[DFT (r2SCAN)] NiCo2Mn3O8 (C2/m) (remark: the magnetic order is undecided): largest atomic magnetic moment = 3.26 μ_B, magnetization = 0.57 T, absolute spin polarisation at the Fermi level = 100 %, magnetic energy difference ΔE = E_other − EFM (lowest-energy other order) = -109 meV per magnetic atom
[DFT (r2SCAN)] monoclinic Cr2 O8 Ru1 Tl1 (C2/m): largest atomic magnetic moment = 0.66 μ_B, magnetization = 0.00 T, magnetic energy difference ΔE = E_other − EFM (lowest-energy other order) = -3 meV per magnetic atom
[r2SCAN+U] hexagonal Fe1 O3 Rh1 (P63/mmc): largest atomic magnetic moment = 3.72 μ_B, magnetization = 0.00 T, magnetic energy difference ΔE = E_other − EFM (lowest-energy other order) = -262 meV per magnetic atom
[DFT (r2SCAN)] monoclinic As1 K1 O5 Tc1 (C2/c): largest atomic magnetic moment = 1.19 μ_B, magnetization = 0.24 T
[DFT (r2SCAN)] CuCdPd2O4 (P42/mmc): largest atomic magnetic moment = 0.43 μ_B, magnetization = 0.08 T, absolute spin polarisation at the Fermi level = 22 %, magnetic energy difference ΔE = E_other − EFM (lowest-energy other order) = 12 meV per magnetic atom
[r2SCAN+U+rVV10] orthorhombic Br2 O1 V1 (Imm2) (remark: the magnetic order is undecided): largest atomic magnetic moment = 0.76 μ_B, magnetization = 0.14 T, magnetic energy difference ΔE = E_other − EFM (lowest-energy other order) = 0.0 meV per magnetic atom
[DFT (PBEsol)] cubic Co1 Ti1 (Pm-3m) (remark: the magnetic order is undecided): largest atomic magnetic moment = 0.76 μ_B, magnetization = 0.33 T, absolute spin polarisation at the Fermi level = 19 %, magnetic energy difference ΔE = E_other − EFM (lowest-energy other order) = 0.0 meV per magnetic atom
[r2SCAN+U] cubic Ag1 Ba2 Fe1 O6 (Fm-3m): largest atomic magnetic moment = 3.39 μ_B, magnetization = 0.00 T, absolute spin polarisation at the Fermi level = 0.0 %, magnetic energy difference ΔE = E_other − EFM (lowest-energy other order) = -156.8 meV per magnetic atom
[r2SCAN+U] monoclinic Co1 Na2 O3 (C2/m): largest atomic magnetic moment = 1.00 μ_B, magnetization = 0.00 T, magnetic energy difference ΔE = E_other − EFM (lowest-energy other order) = -16 meV per magnetic atom
[r2SCAN+U] triclinic Cr3 F8 (P-1): largest atomic magnetic moment = 3.05 μ_B, magnetization = 0.33 T, magnetic energy difference ΔE = E_other − EFM (lowest-energy other order) = -2 meV per magnetic atom
[DFT (PBE)] Na3Ni2SbO6 (C2/m): largest atomic magnetic moment = 1.54 μ_B, magnetization = 0.00 T, magnetic energy difference ΔE = E_other − EFM (lowest-energy other order) = -9 meV per magnetic atom
[r2SCAN+U] monoclinic B2 F2 Fe1 O3 (C2): largest atomic magnetic moment = 3.54 μ_B, magnetization = 0.00 T, magnetic energy difference ΔE = E_other − EFM (lowest-energy other order) = -2 meV per magnetic atom
[DFT (r2SCAN)] Ca2NiN2 (I4/mmm): largest atomic magnetic moment = 1.09 μ_B, magnetization = 0.00 T, magnetic energy difference ΔE = E_other − EFM (lowest-energy other order) = -61 meV per magnetic atom
[DFT (r2SCAN)] tetragonal Ga2 Ni2 Y1 (I4/mmm): largest atomic magnetic moment = 0.35 μ_B, magnetization = 0.00 T, absolute spin polarisation at the Fermi level = 0.0 %, magnetic energy difference ΔE = E_other − EFM (lowest-energy other order) = -2.6 meV per magnetic atom
[DFT (r2SCAN)] orthorhombic Co1 Mn2 Sb1 (Imm2): largest atomic magnetic moment = 3.73 μ_B, magnetization = 0.00 T, absolute spin polarisation at the Fermi level = 0.0 %, magnetic energy difference ΔE = E_other − EFM (lowest-energy other order) = -15 meV per magnetic atom [expt.: Co1 Mn2 Sb1 (F-43m): saturation moment per atom 0.98 μB (polycrystal, 5 K, SQUID)]
[r2SCAN+U] tetragonal Ce1 F4 K1 (I41/amd) (remark: the magnetic order is undecided): largest atomic magnetic moment = 0.95 μ_B, magnetization = 0.12 T, magnetic energy difference ΔE = E_other − EFM (lowest-energy other order) = 0.0 meV per magnetic atom